CaRh2AlSi (space group I4mm), at 5 GPa / PET-MAD-S 1.6 (machine-learned potential) (remark: without LO-TO splitting) / highest zone-center phonon frequency: 409 cm-1
Rb2ZrCl6 (space group R-3), +2.4% biaxial strain in the (11-20) plane / HSE06+D3(BJ) (remark: without LO-TO splitting) / highest zone-center phonon frequency: 336 cm-1
S2Sc2Te (space group P-3m1) / r²SCAN (remark: without LO-TO splitting) / highest zone-center phonon frequency: 312 cm-1
anatase HfO2 (space group I41/amd) / GGA-PBEsol (remark: without LO-TO splitting) / highest zone-center phonon frequency: 659 cm-1; vs experiment: HfO2 (P21/c): highest zone-centre phonon = 773 cm⁻¹ (Raman scattering)
vacancy-ordered double perovskite Cl6Cs2Hf / HSE (remark: without LO-TO splitting) / highest zone-center phonon frequency: 325 cm-1
KCaBiI6 (space group P312) / r²SCAN (remark: without LO-TO splitting) / highest zone-center phonon frequency: 178 cm-1
HgMgSe3Zn (space group P3m1), -3% equibiaxial strain in (11-20), other strain components zero / Hartree-Fock (remark: without LO-TO splitting) / highest zone-center phonon frequency: 323 cm-1
AlIn5N6 (space group Cmmm) / GGA-PBEsol (remark: without LO-TO splitting) / highest zone-center phonon frequency: 577 cm-1